{"compound": "sodium trititanate (Na₂Ti₃O₇)", "space_group": "P2₁/m", "method": "hybrid DFT (HSE06)", "computed band gap [eV]": 4.89, "experiment": "optical gap 3.7 eV (pristine, undoped, UV-vis diffuse reflectance)"}
{"compound": "B1 hafnium nitride", "method": "B3LYP", "formation energy [eV per atom]": -1.68, "experiment": "formation enthalpy -369.3 kJ/mol (298 K)"}
{"compound": "Bi₂PbS₄", "space_group": "Pnma", "method": "MS2", "isotropic shear modulus [GPa]": 19.7, "isotropic Young's modulus [GPa]": 47.4, "isotropic Poisson's ratio": 0.202, "elastic constant C11 [GPa]": 29.1, "elastic constant C12 [GPa]": 27.9, "elastic constant C13 [GPa]": -2.7}
{"compound": "Cs₂F₆KMn", "space_group": "Fm-3m", "method": "DFT (r2SCAN)", "remark": "in the listed cell's axes, as a mean over any domains of the calculated I4/mmm structure", "elastic constant C11 [GPa]": 73.2, "elastic constant C12 [GPa]": 22.2, "elastic constant C13 [GPa]": 22.2, "elastic constant C33 [GPa]": 73.2, "elastic constant C44 [GPa]": 15.2, "elastic constant C66 [GPa]": 15.2}
{"compound": "A15 niobium-tin", "space_group": "Pm-3n", "method": "rVV10", "bulk modulus [GPa]": 161, "experiment": "bulk modulus 165 GPa (A15, 35 K, adiabatic)"}
{"compound": "orthorhombic GeS2", "space_group": "Fdd2", "method": "rVV10", "lattice constant a [Å]": 11.971, "lattice constant b [Å]": 22.841, "lattice constant c [Å]": 6.819, "experiment": "a = 11.66, b = 22.34, c = 6.86 Å (diffraction, on the paper's own axes)"}
{"compound": "spinel cobalt(II,III) oxide", "method": "HSEsol", "bulk modulus [GPa]": 252, "experiment": "bulk modulus 190 GPa"}
{"compound": "ZnSb2O6", "space_group": "P42/mnm", "method": "HSE06, corrected for spin-orbit coupling", "formation energy [eV per atom]": -1.44}
{"compound": "CuGa₃K₂Se₆", "space_group": "C2/c", "method": "RPBE", "volume [Å³ per atom]": 28.9, "experiment": "volume 26.18 Å³/atom (293 K, diffraction)"}
{"compound": "chalcopyrite AgAlS2", "space_group": "I-42d", "method": "vdW-DF-cx", "lattice constant a [Å]": 5.678, "lattice constant c [Å]": 10.384, "experiment": "a = 5.707, c = 10.28 Å (chalcopyrite, 298 K)"}
{"compound": "rock-salt SrTe", "space_group": "Fm-3m", "method": "r2SCANh", "computed least direct gap [eV]": 3.43, "experiment": "smallest direct gap 3.6 eV (optical spectroscopy)"}
{"compound": "ilmenite nickel titanate", "method": "rev-vdW-DF2", "lattice constant a [Å]": 5.039, "lattice constant c [Å]": 13.677, "experiment": "a = 5.044, c = 13.819 Å (ilmenite)"}
{"compound": "NaO₄V₂", "space_group": "C2/c", "method": "revPBE+D3", "longitudinal speed of sound [km/s]": 5.93, "transverse speed of sound [km/s]": 3.28, "Debye temperature [K]": 431}
{"compound": "schafarzikite (FeO₄Sb₂)", "method": "r2SCAN+D4", "spin moment of Fe [μB]": 3.41, "experiment": "ordered moment 3.8 μB (for Fe, roughly, at 4.2 K, by neutron diffraction, on a powder)"}
{"compound": "Cu₂O₂Pb", "space_group": "C2/c", "method": "MS2", "lattice constant a [Å]": 8.013, "lattice constant b [Å]": 8.229, "lattice constant c [Å]": 6.043, "cell angle β [degrees]": 132.89, "experiment": "a = 8.223, b = 8.289, c = 6.015 Å (diffraction, on the paper's own axes)"}
{"compound": "A-lanthanum oxide", "method": "BEEF-vdW", "bulk modulus [GPa]": 110, "experiment": "bulk modulus 102 GPa (powder, high-pressure X-ray diffraction)"}
{"compound": "marcasite FeTe2", "space_group": "Pnnm", "method": "vdW-DF3-opt2", "formation energy [eV per atom]": -0.21, "experiment": "formation enthalpy -17.2 kcal/mol (298 K)"}
{"compound": "lithium lutetium fluoride (LiLuF₄)", "space_group": "I4₁/a", "method": "AM05", "isotropic shear modulus [GPa]": 34.4, "isotropic Young's modulus [GPa]": 90.9, "isotropic Poisson's ratio": 0.320, "elastic constant C11 [GPa]": 128, "elastic constant C12 [GPa]": 52.0, "elastic constant C13 [GPa]": 60.7}
{"compound": "Pd3P2S8", "space_group": "P-3m1", "method": "optB86b-vdW", "formation energy [eV per atom]": -0.32}
{"compound": "Ag8SiS6", "space_group": "Pna21", "method": "DFT (PBE)", "remark": "it relaxed far from the starting structure", "lattice constant a [Å]": 15.179, "lattice constant b [Å]": 7.596, "lattice constant c [Å]": 10.692, "experiment": "a = 15.024, b = 7.428, c = 10.533 Å (diffraction, on the paper's own axes)"}
{"compound": "CeCoIn₅", "space_group": "P4/mmm", "method": "LAK", "remark": "in its own antiferromagnetic order", "net magnetic moment [μB per atom]": 0.00}
{"compound": "alpha-indium(I) chloride", "space_group": "P2₁3", "method": "r2SCAN0", "volume [Å³ per atom]": 30.1, "experiment": "volume 29.56 Å³/atom (diffraction)"}
{"compound": "monoclinic barium orthotitanate", "method": "RPBE", "formation energy [eV per atom]": -2.89, "experiment": "formation enthalpy -2233.4 kJ/mol (monoclinic, 298 K)"}
{"compound": "cooperite (platinum(II) sulfide)", "method": "BEEF-vdW", "computed band gap [eV]": 0.35, "experiment": "optical gap 0.8 eV (300 K, direct)"}
{"compound": "cubic sodium sulfide", "method": "DFT (PBE)", "isotropic shear modulus [GPa]": 18.1, "isotropic Young's modulus [GPa]": 44.7, "isotropic Poisson's ratio": 0.235, "elastic constant C11 [GPa]": 53.8, "elastic constant C12 [GPa]": 15.3, "elastic constant C13 [GPa]": 15.3, "experiment": "C11 81.4 GPa (antifluorite), C12 33.4 GPa (antifluorite)"}
{"compound": "Ce3Al", "space_group": "P63/mmc", "method": "rVV10", "spin moment of Ce [μB]": 0.57}
{"compound": "wurtzite copper hydride", "method": "r2SCAN+D3", "formation energy [eV per atom]": 0.11, "experiment": "formation enthalpy 21 kJ/mol (298 K, polymeric solid)"}
{"compound": "K₄Nb₂S₁₁", "space_group": "Pca2₁", "method": "DFT (LDA)", "lattice constant a [Å]": 12.823, "lattice constant b [Å]": 7.256, "lattice constant c [Å]": 17.330, "experiment": "a = 13.107, b = 7.471, c = 17.966 Å (293 K, diffraction, on the paper's own axes)"}
{"compound": "zinc-blende BeS", "space_group": "F-43m", "method": "DFT (PBE)", "volume [Å³ per atom]": 14.5}
{"compound": "chalcopyrite lithium indium telluride", "method": "DFT (PBEsol)", "computed band gap [eV]": 1.44, "experiment": "band gap 1.5 eV (tetragonal, direct)"}
{"compound": "BaV2O5(SeO3)", "space_group": "Pnma", "method": "revTPSS", "formation energy [eV per atom]": -2.12}
{"compound": "inverse spinel magnesium ferrite", "space_group": "Imma", "method": "DFT (r2SCAN)", "remark": "in the model cell's axes, which needn't be the real crystal's", "elastic constant C11 [GPa]": 301, "elastic constant C12 [GPa]": 107, "elastic constant C13 [GPa]": 134, "elastic constant C33 [GPa]": 270, "elastic constant C44 [GPa]": 98.2, "elastic constant C66 [GPa]": 62.9}